Calculated properties

formula & symmetry & case & functional & remark & result & experiment \\
\hline
MgCuGa$_2$ intermetallic & Cmcm & - & r2SCAN meta-GGA & - & bulk elastic modulus 85 GPa & - \\
Ti$_4$GaC$_3$Sb & R3m & - & r2SCAN meta-GGA & - & mean surface energy of the equilibrium morphology 0.87 J/m2; Wulff area fraction of the main facet family 56 %; equilibrium crystal shape (ECS) flatness 2.84; particle elongation (Gibbs–Wulff construction) 1; particle sphericity from the Wulff construction 0.71; formation energy of a 5 nm nanoparticle -0.669 eV atom⁻¹ & - \\
Sc$_9$B$_6$N$_4$H$_4$ & P3m1 & - & r2SCAN meta-GGA & - & mean atomic volume 10 A^3/atom & - \\
Al$_{17}$O$_{21}$N$_3$(310) & Cm & - & r2SCAN+rVV10 & - & surface energy γ 1.8 J/m2 & - \\
KEr2CuS4 & Cmcm & - & HSE06 hybrid DFT & 4f levels left out & calculated E$_g$^dir 2.12 eV & - \\
Ge24N31H & R3m & - & r2SCAN meta-GGA & - & shear modulus G 158 GPa; Young's modulus 386 GPa & - \\
Cs3Pt & P63/mcm & - & r2SCAN+D3 & - & mass density 3.27 g/cm3; ΔE vs. competing phases 116 meV per atom; total density of states (TDOS) at E$_F$ 0.49 per eV per atom & - \\
GaBrCl$_2$ & Fddd & - & r2SCAN+rVV10 & - & mass density 3.82 g/cm3; ΔE vs. competing phases 20 meV per atom; cohesive energy of the solid 2.95 eV atom⁻¹ & - \\
Fe$_9$GaGe$_2$ (iron gallium germanide) & P6$_3$/mmc & - & r2SCAN meta-GGA & - & max. atomic moment 2.67 Bohr magnetons; saturation magnetisation μ_0M_s 1.81 T; unsigned degree of spin polarisation at E$_F$ 18 %; energy advantage of parallel spin alignment over the best alternative arrangement 64 meV per magnetic atom & - \\
PbCdBr$_4$ (lead cadmium bromide) & I4$_1$/a & - & r2SCAN+rVV10 & - & mass density 5.67 g/cm3; ΔE vs. competing phases 44 meV per atom; cohesive energy of the solid 2.73 eV atom⁻¹ & - \\
BaSrZnTeO$_6$(111) & F-43m & against: water & band alignment (HSE06, as a correction to r2SCAN+rVV10) & from the mean of two faces 0.5 eV apart; about 1.4 eV more on a face of like energy; the crystal distorts in a learned potential & depth of the valence band edge below the water oxidation level at pH 7 with the HSE06 hybrid functional 0.71 eV & - \\
Sr$_8$Bi$_3$SbO$_{18}$ & P-1 & - & r2SCAN meta-GGA & - & enthalpy of formation -2.3 eV atom⁻¹ & - \\
K$_2$ZnSnTe$_4$ (potassium zinc tin telluride) & I-42m & - & r2SCAN+rVV10 & - & calculated band-gap energy 0.8 eV & - \\
CaPbMgTe3 & C2/m & (10-1) surface & r2SCAN meta-GGA & - & surface energy γ 0.3 J/m2 & - \\
BaPdO$_2$ (barium palladium oxide) & Cmcm & (110) facet & r2SCAN meta-GGA & - & ionisation energy 2.4 eV & - \\
Pt$_5$GaAs (platinum gallium arsenide) & P4/mmm & - & r2SCAN meta-GGA & - & enthalpy of formation -0.4 eV atom⁻¹ & - \\
SbAsSeS$_2$ & Pnma & - & r2SCAN+D4 & - & enthalpy of formation -0.2 eV atom⁻¹ & - \\
Zr$_6$TaAlC$_8$ (zirconium tantalum aluminum carbide) & Fm-3m & - & r2SCAN meta-GGA & - & shear modulus G 167 GPa; Young's modulus 404 GPa & - \\
TaMnGa$_4$Al$_2$ intermetallic & P-4m2 & - & r2SCAN meta-GGA & - & mass density 7.71 g/cm3; ΔE vs. competing phases 60 meV per atom; cohesive energy of the solid 3.91 eV atom⁻¹; total density of states (TDOS) at E$_F$ 0.20 per eV per atom & - \\
LiNb2O5 & Cmcm & - & r2SCAN meta-GGA & - & mean atomic volume 13 A^3/atom & - \\
CuMn$_{15}$Se$_{15}$At & Cm & - & HSE06 hybrid DFT & - & enthalpy of formation -1.0 eV atom⁻¹ & - \\
RbGeI2Cl & Cm & - & r2SCAN+rVV10 & - & shear modulus G 8 GPa; Young's modulus 20 GPa & - \\
PbO & Ibam & - & r2SCAN meta-GGA & - & mean atomic volume 21 A^3/atom & PbO (P4/nmm): volume 19.83 Å³/atom (295 K, diffraction) \\
beta-magnesium molybdate & C2/m & - & r2SCANh & - & enthalpy of formation -2.5 eV atom⁻¹ & formation enthalpy -2.425 eV/atom (298 K) \\
In$_3$Al$_3$SiS$_8$ & P-1 & - & r2SCAN+rVV10 & - & bulk elastic modulus 23 GPa & - \\
Li$_3$CuGa$_2$Al$_2$Ge$_8$N$_{16}$ & P1 & - & HSE06 hybrid DFT & - & calculated E$_g$^dir 2.75 eV; calculated band gap with SOC 2.74 eV & - \\
Ba$_2$ThPd$_3$ intermetallic & Immm & - & r2SCAN meta-GGA & - & shear modulus G 14 GPa; Young's modulus 36 GPa & - \\
K3BiO & C2/m & - & G0W0 from r2SCAN (with r2SCAN's spin-orbit coupling added) & - & calculated G0W0+SOC direct band gap 1.08 eV; calculated offset of the smallest direct gap above the band gap in G0W0 with SOC 0.08 eV & - \\
Cu$_4$Zr$_3$S$_8$ (copper zirconium sulfide) & P4$_3$32 & spin-paired calculation & r2SCAN+rVV10 & - & mass density 4.44 g/cm3; cohesive energy of the solid 5.11 eV atom⁻¹; total density of states (TDOS) at E$_F$ 0.044 per eV per atom & - \\
cadmium pyroborate & P-1 & - & HSE06 hybrid DFT & - & calculated E$_g$^dir 4.38 eV; calculated band gap with SOC 4.35 eV & - \\
ZrIr intermetallic & Pm-3m & face: (0 0 1), element: Ir & r2SCAN meta-GGA & - & minimum surface energy among terminations of the (001) plane 1.86 J/m2; work function of the most stable (001) termination 4.35 eV; Ir surface fraction on (001), looking down the surface normal 50 % & - \\
Cu$_2$BeGeSe$_4$ & I-4 & - & HSE06 with spin-orbit coupling & - & calculated band-gap energy 1.3 eV & - \\